DFT results

According to SG4, Cl₂Cs₂F₄S in I4/m, #87 (remark: doubtful) has an orientationally averaged effective hole mass (harmonic average) of 3.898 m₀.
According to GGA-PBEsol, Co₆Ga₃Nb₂Ti in Immm, #71 has a cell volume per atom of 12.5 Å^3/atom.
According to r²SCAN, ScYS3 in R3c has a cell volume per atom of 23.1 Å^3/atom.
According to PET-OMat-S (machine-learned potential), As₃BiLa₆Sb₂ in C2, #5 has a bulk modulus B0 of 54 GPa.
According to r²SCAN, BeGaAlTe4 in I-4 (+1.6% biaxial strain in the (001) plane) has a cell volume per atom of 29.6 Å^3/atom.
At the MACE-MPA-0 (machine-learned potential) level, GePdPtSi in Pmc2₁, #26 shows a lowest q = 0 optical phonon frequency ν_opt (minus sign if imaginary) of 51.69 cm-1.
At the GGA-PBEsol level, GaNbRu₃Ti in Amm2, #38 (+3% uniaxial strain along [001]) shows a cell volume per atom of 14.5 Å^3/atom.
According to MACE-MPA-0 (machine-learned potential), Pb3Sn3SeS5 in Cm (remark: without LO-TO splitting) has a highest Γ-point phonon frequency of 223 cm-1.
At the HSE level, β-Sn shows an electronic DOS in a window of about ±0.2 eV centered on the Fermi energy of 0.403 states/eV per atom and a Fermi-surface average of vF of 14.76 10⁵ m/s.
At the r²SCAN level, BeCa₃O₄ in I4̄2m, #121 shows a me* of 0.44 m₀.
According to GGA-PBEsol, Hg3ZnSe4 in R3m (-1% biaxial strain in the (11-20) plane) has a calculated electronic band gap of 0.00 eV.
At the HISS level, As₂SbSr in C2/m, #12 shows a me* of 0.30 m₀.
According to r²SCAN, In₂Pt₂Sn in P3̄m1, #164 has a cell volume per atom of 20.5 Å^3/atom.
At the PBE0 level, BaO₃Pd in P6₃/mmc, #194 (remark: doubtful: it includes the strain energy of another functional's geometry) shows a total energy with respect to the P63mc structure of 13.18 meV per atom.
According to DD-r²SCANH, MgZn3O4 in P-43m (at 8 GPa) has a calculated electronic band gap of 4.07 eV. Measurements on MgZn3O4 (alloy, P63mc) find a band gap of 3.83 eV (film, optical absorption).
At the HSE level, Al₄GaP₃Se₃ in Pmm2, #25 shows a cell volume per atom of 22.5 Å^3/atom.